When MnSb2O4 (P42/mbc) is calculated with r2SCAN+U, the largest site-resolved magnetic moment is 4.21 μ_B, the saturation magnetisation μ_0M_s is 0.00 T and the energy of the lowest non-ferromagnetic order relative to the ferromagnetic state is -26 meV per magnetic atom. In the lab, MnSb2O4 (P42/mbc) shows an ordered moment of 4.52 μB (for Mn, neutron powder diffraction).